cubic SiPt [Pm3̄m, cubic]
functional: HSE06 hybrid DFT
mean atomic volume: 14 Å³/atom
lab value: SiPt (Pnma): volume = 14.95 Å³/atom (diffraction)

hexagonal lithium borocarbide [P6̄m2, hexagonal]
functional: mBEEF
mean atomic volume: 8 Å³/atom